crystal	symmetry	system	method	remark	result	expt.
trigonal AlGa7P8	P3m1	neutral aluminum antisite on the gallium site (site 6 of 7), 48-atom supercell, referenced to the pure elements	GGA-PBEsol	-	defect formation energy -0.34 eV	-
tetragonal Hf2N2O	I4/mmm	(1 0 1) slab, slab thickness = 11.2 Å	PW91	-	theoretical Eg 2.32 eV	-
trigonal Ga6PAs3Sb2	P3m1	neutral arsenic monovacancy (site 1 of 3), 36-atom supercell, referenced to the pure elements	PET-OMat-S (machine-learned potential)	-	defect formation energy 2.28 eV	-
cubic potassium (K)	Im-3m	-	GGA-PBE	doubtful	atomic volume 73.6 Å^3/atom	volume = 75.62 Å³/atom (diffraction)
orthorhombic Cr2LiNaF8	Immm	-	GGA-PBEsol	-	magnetic moment per atom 0.50 Bohr magnetons per atom	-
monoclinic ScInO3	C2/m	(0 0 1) slab, slab thickness = 19.7 Å	PET-OMAD-S (machine-learned potential)	-	surface energy γ 0.82 J m-2	-
trigonal Ge2InSbTe5	P3m1	-	rVV10	-	DOS within ~0.4 eV of EF 0.350 states/eV per atom	-
monoclinic SnZrS4	C2/m	2D sheet, 3-layer slab	PBE+D3(BJ)	-	E_vac − E_CBM 6.28 eV	-
Co2PtPdSi2	P-4m2	-	GGA-PBEsol	-	DOS within ~0.4 eV of EF 0.499 states/eV per atom	-
trigonal Cd2STe	P3m1	-	PET-OMat-S (machine-learned potential)	-	G_Hill 13.63 GPa; Young's modulus (Voigt–Reuss–Hill average) 36.87 GPa; elastic stiffness c11 60.75 GPa; elastic stiffness c12 33.72 GPa; elastic stiffness c13 28.66 GPa; elastic stiffness c33 70.63 GPa	-
orthorhombic zirconium pentatelluride (ZrTe5)	Cmcm	2D sheet, layer count 1	rev-vdW-DF2	-	workfunction 4.59 eV	-
monoclinic ZrHfSe4	C2/m	2D sheet, layer count 1	WC	-	IP 5.51 eV	-
tetragonal InScN2	P4/mmm	-	HSE	-	theoretical lowest direct bandgap 1.782 eV	-
orthorhombic WTi2Si6	C222	-	GGA-PBE	-	DOS within ~0.4 eV of EF 0.299 states/eV per atom	-
Al2Cu	Immm	Sn substituting for Al, 1 in 18	GGA-PBEsol	-	DOS within ~0.4 eV of EF 0.343 states/eV per atom	-
cubic Al4ZnMgO8	F-43m	-	r2SCAN+D3(BJ)-ATM	-	isotropic aggregate VS 5.144 km s⁻¹; θD from the mean sound velocity 809.2 K	-
trigonal HfTi2CN2	P-3m1	neutral carbon monovacancy, 24-atom supercell	optB88-vdW	-	DOS within ~0.4 eV of EF 0.353 states/eV per atom	-
cubic Zn3MgO4	P-43m	-	PBEsol+D3(BJ)	-	theoretical Eg 1.41 eV	Mg0.25Zn0.75O (alloy, wurtzite, P63mc): band gap = 3.8 eV (film, 300 K, optical absorption)
monoclinic In2Ni3Sb2	Cm	(0 1 0) slab, slab thickness = 10.2 Å	GGA-PBE	-	workfunction 4.42 eV	-
SbBr3	C2/m	sheet, 2 layers	PET-MAD-S 1.6+D3(BJ) (machine-learned potential)	-	cleavage energy 0.20 J m-2	-
orthorhombic Mo2WSi6	C222	-	GGA-PBEsol	-	E_f -0.51 eV atom⁻¹	-
hexagonal W2NbCN2	P-6m2	chlorine incorporated on the nitrogen sublattice, 1 out of 8	GGA-PBEsol	-	DOS within ~0.4 eV of EF 0.346 states/eV per atom	-
orthorhombic AuLiPt2Ba4As4	Imm2	-	GGA-PBEsol	-	average nearest-neighbor distance around Li (CN = 3) 2.494 Å	-
triclinic WHfO4	P-1	(1 0 0) slab, slab thickness = 15.0 Å	GGA-PBE	-	workfunction 3.54 eV	-